DFT results

According to r2SCAN+D4, Er4Sb3Te (Pmmm) has a ΔE<sub>f</sub> of -1.4 eV per atom. At the r²SCAN level, Zr<sub>3</sub>SnO<sub>8</sub> (P-1, triclinic) shows a ΔE<sub>f</sub> of -3.2 eV per atom. According to r²SCAN, Hf<sub>6</sub>C (R-3, rhombohedral) has a ΔE<sub>f</sub> of -0.3 eV per atom. At the r2SCAN+rVV10 level, Mg<sub>2</sub>HgCdSe<sub>4</sub> (I-42m, tetragonal) shows a ΔE<sub>f</sub> of -1.0 eV per atom. At the r2SCANh level, HgCd<sub>2</sub>Se<sub>3</sub> (Fdd2, orthorhombic) shows a ΔE<sub>f</sub> of -0.6 eV per atom. According to r2SCAN+rVV10, In<sub>5</sub>Te<sub>6</sub> (R-3m, rhombohedral) has a ΔE<sub>f</sub> of -0.4 eV per atom. According to HSE06, ScSbS<sub>3</sub> (Pnma, orthorhombic) has a ΔE<sub>f</sub> of -1.2 eV per atom. At the r2SCANh level, CuInTeS (Cc, monoclinic) shows a ΔE<sub>f</sub> of -0.5 eV per atom. According to HSE06, HoBi(AsO<sub>4</sub>)<sub>2</sub> (I-4m2, tetragonal) has a ΔE<sub>f</sub> of -1.9 eV per atom. At the r²SCAN level, Zr<sub>2</sub>CuSi<sub>4</sub> (Cmcm, orthorhombic) shows a ΔE<sub>f</sub> of -0.6 eV per atom. At the r²SCAN level, CdZn<sub>4</sub>O<sub>5</sub> (Cmc2<sub>1</sub>, orthorhombic) shows a ΔE<sub>f</sub> of -1.5 eV per atom. At the r²SCAN level, Ce3Pt4 (R-3) (no spin) shows a ΔE<sub>f</sub> of -1.1 eV per atom. According to r²SCAN, Ni<sub>3</sub>Sn<sub>7</sub> (Im-3m, cubic) has a ΔE<sub>f</sub> of 0.0 eV per atom. At the r²SCAN level, Rh<sub>4</sub>Zn<sub>3</sub>Sb (Im-3m, cubic) shows a ΔE<sub>f</sub> of -0.5 eV per atom. According to r²SCAN, Sc<sub>4</sub>ZnS<sub>2</sub> (I4/mmm, tetragonal) has a ΔE<sub>f</sub> of -1.3 eV per atom. According to r²SCAN, YAB (YAl3(BO3)4) (R32) has a ΔE<sub>f</sub> of -3.1 eV per atom. At the r2SCAN+U level, TbFeO3 (Pnma) shows a ΔE<sub>f</sub> of -2.9 eV per atom. Experimentally, it has a formation enthalpy of -1372 kJ/mol, or -2.845 eV/atom (298.15 K, solid-state electrochemical cells and DSC). According to r2SCAN+U, CuV<sub>4</sub>O<sub>11</sub> (Cm, monoclinic) has a ΔE<sub>f</sub> of -2.1 eV per atom. According to r²SCAN, CuIn<sub>2</sub>PSe<sub>2</sub> (I-4m2, tetragonal) has a ΔE<sub>f</sub> of -0.5 eV per atom. At the r2SCAN+rVV10 level, Ba<sub>2</sub>YInSe<sub>5</sub> (Cmc2<sub>1</sub>, orthorhombic) shows a ΔE<sub>f</sub> of -1.9 eV per atom. According to r2SCAN+rVV10, YAlCO (R-3m, rhombohedral) has a ΔE<sub>f</sub> of -1.8 eV per atom. According to r2SCANh, silver(I) nitrate (R3m, rhombohedral) has a ΔE<sub>f</sub> of -0.3 eV per atom. Measurements on AgNO3 (Pbca) find a formation enthalpy of -124.4 kJ/mol (298 K). At the PBEsol level, Nb<sub>3</sub>Cr<sub>3</sub>N (Fd-3m, cubic) shows a ΔE<sub>f</sub> of -0.5 eV per atom. At the r²SCAN level, CdSnSbP (Cc) shows a ΔE<sub>f</sub> of -0.1 eV per atom. According to r2SCAN+rVV10, YMo<sub>2</sub>SbO<sub>9</sub> (C2/c, monoclinic) has a ΔE<sub>f</sub> of -2.4 eV per atom. According to r2SCAN+rVV10, rhombohedral iron trifluoride (R-3c, rhombohedral) has a ΔE<sub>f</sub> of -2.6 eV per atom. As measured, FeF3 (R-3c) has a formation enthalpy of -1042 kJ/mol (trigonal). At the r²SCAN level, Th3UN6 (R-3) shows a ΔE<sub>f</sub> of -1.8 eV per atom. According to r2SCAN+rVV10, FeGa2S4 (P-3m1) has a ΔE<sub>f</sub> of -0.7 eV per atom. According to r2SCAN+rVV10, Au<sub>2</sub>SnF<sub>8</sub> (P-1, triclinic) has a ΔE<sub>f</sub> of -1.8 eV per atom. According to r²SCAN, NiAs-type nickel bismuthide (P6<sub>3</sub>/mmc, hexagonal) has a ΔE<sub>f</sub> of 0.0 eV per atom. Experimentally, it has a formation enthalpy of -7.4 kJ/mol, or -0.03835 eV/atom (298.15 K, solution calorimetry in liquid Bi). According to HSE06+D3, clausthalite (lead(II) selenide) has a ΔE<sub>f</sub> of -0.6 eV per atom. When PbSe (Fm-3m) is measured, the formation enthalpy is -24.6 kcal/mol (clausthalite). According to r2SCAN+rVV10, Ag<sub>2</sub>MgGeTe<sub>4</sub> (I-4, tetragonal) has a ΔE<sub>f</sub> of -0.3 eV per atom.